Simulation summary

compound; space group; case; measured; theory; remark; result
NaFeTi3O8; Cm; -; -; PBE+U; -; "unit cell dimension a 12.40 angstrom; lattice parameter b 3.842 angstrom; cell length c 6.574 angstrom; lattice parameter β (conventional cell) 107.5 deg"
C2CdInSc; #115; -; -; PET-OMAD-S (machine-learned potential); -; lowest optical phonon frequency at Γ (imaginary shown as negative) -36.96 cm-1
ordered Sn0.25Si0.25Ge0.5; #122; biaxially strained by +3% in the (001) plane; -; PBEsol; -; theoretical E_gap 0.00 eV
Pb2Sn3C5; C2; -; -; MACE-MPA-0 (machine-learned potential); -; lowest optical phonon frequency at Γ (imaginary shown as negative) 69.90 cm-1
ordered CsO3I0.5Br0.5; #8; -; -; PBE; -; theoretical E_g (direct) 3.111 eV
TiAl2; Cmmm; -1.2% uniaxial strain along [100]; unstrained TiAl2 (Cmmm): volume 16.09 Å³/atom (diffraction); PBE; -; V/N 15.9 Å³ per atom
ordered Sn0.2Ge0.4Si0.4; #8; -; -; PBEsol; doubtful: the gap is so narrow that the bands may be inverted; electron effective mass 0.14 m0
Zn2SSe; P3m1; +1.5% biaxial strain in the (0001) plane; -; RPBE; -; V/N 23.2 Å³ per atom